Simulation summary

- Ti3ZrSi3Ge in No. 6, -3% equibiaxial strain in (001): PET-OMat-S (machine-learned potential) E(ε) − E(0) 22.99 meV per atom, mean biaxial stress (tension positive) -7.785 GPa
- Pt3Cs2S2Se2 in No. 42, under uniaxial strain of +3% in the [100] direction: PBEsol lowest ω_opt(Γ) (< 0 if imaginary) 42.78 1/cm
- VTaO4 in No. 31: LDA DOS within ~0.4 eV of EF 0.416 states/eV per atom, spin polarization P close to the Fermi level 63.47 %, highest spin magnetic moment among all atomic sites 1.683 μ_B
- Ru7Co in Pmmm, +0.8% biaxial strain in the (001) plane: PBE DOS within ~0.2 eV of EF 1.226 states/eV per atom, spin polarization P close to the Fermi level -6.90 %, highest spin magnetic moment among all atomic sites 1.105 μ_B, E(ε) − E(0) 3.014 meV per atom, mean biaxial stress (tension positive) 4.705 GPa
- Ta2O5 (ditantalum pentoxide) in No. 139: revTPSS (remark: doubtful: it includes the strain energy of another functional's geometry) enthalpy of formation -2.6 eV atom⁻¹ [measured: Ta2O5 (phase not stated): formation enthalpy -486 kcal/mol (298 K)]
- ZrHfGe2S8 in No. 89: PET-MAD-S 1.6 (machine-learned potential) lowest ω_opt(Γ) (< 0 if imaginary) 86.91 1/cm
- Co5RhW2 in No. 38, +3% equibiaxial strain in (100): PBEsol volume per atom 12 Å3/atom
- Zn2HgCd3S6 in No. 8: PBE volume per atom 24 Å3/atom
- Al5NiCo4 in No. 83, -3.6% equibiaxial strain in (001): PBE strain component in the direction normal to (001) 5.873 %
- SnNi2Sc2S in No. 160: PBEsol volume per atom 17 Å3/atom
- Co3Cd2O5 in No. 119: PBEsol total magnetic moment per atom 0.8 Bohr magnetons per atom
- ZnMgSeTe in No. 25, +1.5% equibiaxial strain in (001): PBEsol+U lowest ω_opt(Γ) (< 0 if imaginary) 53.64 1/cm
- rock-salt sodium hydride: PBE volume per atom 14 Å3/atom [measured: volume 14.53 Å³/atom (diffraction)]
- Ga2ScYN4 in No. 166: PET-OMAD-S+D3(BJ) (machine-learned potential) Hill shear modulus 78.30 GPa, E_Hill 208.4 GPa, C11 372.1 GPa, C12 158.2 GPa, C13 104.5 GPa, C33 374.6 GPa
- K2PtBr4 in P4/mmm: PBE volume per atom 36 Å3/atom
- orthorhombic MnNiGe in Pnma, +3.6% uniaxial strain along [010]: PET-OMat-S (machine-learned potential) volume per atom 13 Å3/atom
- Co3PdPt3 in R3: PBE DOS within ~0.2 eV of EF 1.009 states/eV per atom, spin polarization P close to the Fermi level -54.81 %, highest spin magnetic moment among all atomic sites 1.908 μ_B
- Ti2ZrBa3O9 in No. 123, -1.2% equibiaxial strain in (001): PBEsol strain component in the direction normal to (001) 0.752 %
- WMoS4, 2D sheet: PBE VBM depth below vacuum 5.8 eV
- InTe (indium(II) telluride), 2D sheet, fixed InSe cell: PBEsol+D3(BJ)+SOC calculated band gap 1.3 eV
- Hf2WSiO8 in No. 3: PBEsol DOS within ~0.4 eV of EF 0.403 states/eV per atom
- CoFe7 in No. 229: PBEsol volume per atom 11 Å3/atom
- Ni2Ge3 in No. 164: WC (remark: doubtful: it relaxed to a cell whose proportions differ from the given one's by over 8%) volume per atom 15 Å3/atom
- chalcopyrite SnMgP2: PBEsol (remark: without LO-TO splitting) maximum zone-center phonon frequency (no LO-TO splitting) 359 1/cm